trigonal ordered In₀.₂₅Ga₀.₇₅Te (P3m1), point defect Fe_Ga (site 1 of 3), sublattice concentration 1/12; PBE+D3(BJ) (remark: doubtful: the moment doesn't fit the electron count, so bands are partly filled on this k-mesh); net spin moment of the cell: 3.208 μB; largest spin moment on one atom: 2.809 μB
rhombohedral CuAl (R3̄m), (101̄0)-oriented surface, 4.0 Å thick layer; PBE; mean distance to the nearest neighbour: 2.511 Å; distance between the film's outermost nuclei: 2.665 Å; shortest distance between two atoms: 2.496 Å
NbSnS3Se (P3m1), neutral S vacancy (site 1 of 3), 24-atom cell, from the pure elements; r2SCAN+rVV10 (remark: doubtful: it includes the strain energy of another functional's geometry); formation energy: 2.08 eV
trigonal Al₅GaN₆ (P3m1), point defect Va_Al[0] (site 4 of 5), cell size N_atoms = 48; PBEsol; net spin moment of the cell: 2.998 μB; largest spin moment on one atom: 0.457 μB
tetragonal Pt₂ThSi₂ (P4/nmm), (100)-oriented surface, 6.4 Å thick layer; PBEsol; theoretical band gap: 0.00 eV
K2S (Fm-3m), (111) surface, 12.9 Å film; PBE; theoretical smallest direct gap: 2.148 eV
NaFeAs (P4/nmm); WC; volume: 17.2 Å³ per atom
rhombohedral Ir₂Sr₆LiNaO₁₂ (R32); LDA; theoretical band gap: 0.00 eV
tetragonal AlGaIn₂N₄ (I4̄), point defect Al_In[0] (site 1 of 2), 32-atom supercell, referenced to the pure elements; PBEsol; formation energy: -2.47 eV
tetragonal Ti₂CN (P4/mmm); PBE; density of states within about 0.4 eV of the Fermi level: 0.318 states/eV per atom
glaserite-type NaK₃Se₂O₈, point defect Nb_Se, sublattice concentration 1/6; PBEsol; net spin moment of the cell: 1 μB; largest spin moment on one atom: 0.372 μB
δ-CsPbI3 (Pnma), (010) surface, 7.1 Å film; r2SCAN; theoretical band gap: 2.84 eV
Sn3PbSSe2Te (Pmmm); PBEsol (remark: doubtful: the cell and its end members may not have kept one structure); energy of mixing from Pb4SSe2Te and Sn4SSe2Te in the Pmmm structure: -4.173 meV/atom
trigonal Mo₂W₂SSe₇ (P3m1); HSE06@PBE; theoretical widest gap near the Fermi level: 1.248 eV; theoretical gap between filled and empty levels: 1.248 eV
rhombohedral ZnCd₃Te₃Se (R3m); PBEsol; formation energy: -0.35 eV per atom
triclinic Hg₅CdTe₆ (P1), point defect Teᵢ[0], cell size N_atoms = 24; HSE06 (remark: doubtful: the cell, or its vacuum, may be too small for this result); theoretical gap between filled and empty levels: 0.000 eV
ZrSiO4 (I-4m2); SevenNet-0 (machine-learned potential); volume: 11.9 Å³ per atom; vs experiment: ZrSiO4 (I41/amd): volume 10.90 Å³/atom (diffraction)
trigonal AlGa₂P₃ (P3m1), point defect Fᵢ[0], 24-atom supercell, referenced to the pure elements; PBEsol+D3 (remark: doubtful: it includes the strain energy of another functional's geometry); formation energy: -1.94 eV
Ti2NO (R-3m), (11-20) surface, 7.5 Å film; PBEsol; mean distance to the nearest neighbour: 2.024 Å; distance between the film's outermost nuclei: 6.095 Å; shortest distance between two atoms: 2.001 Å
MnP-type PdGe (Pnma), (010)-oriented surface, 3.6 Å thick layer; PBE; density of states within about 0.4 eV of the Fermi level: 0.546 states/eV per atom
rutile GeO₂, (101)-oriented surface, 9.6 Å thick layer; LDA; ionization energy: 7.80 eV
tetragonal AlBN₂ (P4̄m2); MACE-MPA-0 (machine-learned potential); volume: 8.1 Å³ per atom
tetragonal RuMoRbAs₂ (I4̄m2); PBEsol; density of states within about 0.2 eV of the Fermi level: 0.608 states/eV per atom
MoAsBr, atomically thin sheet; PBEsol (remark: doubtful); electron affinity: 5.27 eV
orthorhombic SnPbO₃ (Cmcm), point defect Va_Sn[0], cell size N_atoms = 30; B3LYP (remark: doubtful); theoretical widest gap near the Fermi level: 1.988 eV; vs experiment: undoped SnPbO3 (Fd-3m): band gap 2.8 eV (powder, UV-vis diffuse reflectance)
InGaNAs (R3m), neutral N vacancy, 28-atom cell; RPBE (remark: doubtful); density of states within about 0.4 eV of the Fermi level: 0.186 states/eV per atom
monoclinic HgPBr (Cm), atomically thin sheet, 5L; LDA (remark: doubtful); work function: 3.66 eV
monoclinic Al₆P₄SbAs (Cm), (010)-oriented surface, 11.9 Å thick layer; PBE; theoretical band gap: 0.63 eV
chalcopyrite BeSiN₂ (I4̄2d), (110)-oriented surface, 10.1 Å thick layer; HSE06; theoretical band gap: 3.73 eV
zinc blende Si₀.₅Ge₀.₅, point defect Mn_Si, sublattice concentration 1/16; r2SCAN; lattice constant a: 5.557 Å; mean distance from the doped site to its 4 nearest neighbours: 2.470 Å; change in volume per atom: 0.723 %
rock salt ScC, (001)-oriented surface, 18.5 Å thick layer; r2SCAN; surface energy: 1.46 J/m²
orthorhombic Al₈Cu₆IrRu (Cmmm); PBEsol; density of states within about 0.4 eV of the Fermi level: 0.296 states/eV per atom